DFT results

Compound  Symmetry  Case  Theory  Remark  Result  measured
trigonal AuGaAlP3  P3m1, trigonal  -  DFT (PBE)  -  volume 21.4 Å³/atom  -
Co8Si3Ge  Pm  spins ferromagnetic  DFT (PBEsol)  doubtful  formation energy -0.46 eV/atom  -
orthorhombic SrAl2HfO6  Imm2, orthorhombic  -  MACE-MPA-0 (machine-learned potential)  -  volume 10.6 Å³/atom  -
cubic MnRh  Pm-3m, cubic  -  MACE-MPA-0 (machine-learned potential)  -  volume 14.2 Å³/atom  volume 14.10 Å³/atom (diffraction)
molybdenum disulfide  -  2D sheet  RPBE  -  ionization energy 5.82 eV  -
1T-titanium ditelluride  P-3m1, trigonal  -  PBE+D3(BJ)  -  lowest optical phonon at the zone centre (negative if imaginary) 102.1 cm⁻¹  -
tausonite (strontium titanate)  -  -  GW (G0W0 from PBE)  -  calculated smallest direct gap 3.762 eV  smallest direct gap 3.75 eV (cubic perovskite, Γ-Γ)
RuPtGa2  P4/mmm  -  PET-OMat-S (machine-learned potential)  -  formation energy -0.45 eV/atom  -
cubic Cd4Te3Se  P-43m, cubic  biaxial ε∥ = -1%, (111) plane  DFT (PBE)  -  lattice constant a 6.489 Å; density 5.539 g/cm³; mean distance to the nearest neighbour 2.761 Å; shortest distance from Se to its first shell of neighbours 2.713 Å; longest distance from Se to its first shell of neighbours 2.719 Å; strain normal to the (111) plane 0.801 %  -
Ru2CuNi  Pmmm  -  DFT (PBEsol)  -  formation energy 0.28 eV/atom  -
tetragonal WTeO6  P4/mmm, tetragonal  -  DFT (r2SCAN)  -  shear modulus (Hill average) 142.7 GPa; Young's modulus (Hill average) 356.3 GPa; Poisson's ratio (Hill average) 0.248; longitudinal speed of sound in a polycrystal 8.242 km/s; transverse speed of sound in a polycrystal 4.768 km/s  -
rhombohedral TiSiC2  R3m, rhombohedral  -  DFT (PBE)  -  lowest optical phonon at the zone centre (negative if imaginary) 170.1 cm⁻¹  -
LiInO2  I41/amd  +1.5% biaxial strain in the (001) plane  DFT (PBEsol)  -  mean electron effective mass 0.30 m_e  -
monoclinic GaNbS4  P2/m, monoclinic  -  DFT (LDA)  doubtful: it includes the strain energy of another functional's geometry  formation energy -0.81 eV/atom  -
InTiAs2  P3m1  -  HSE03  -  largest spin moment on one atom 0.904 μB  -
CoNiAl2  Cmmm  -  WC  -  density of states within about 0.2 eV of the Fermi level 0.629 states/eV per atom  -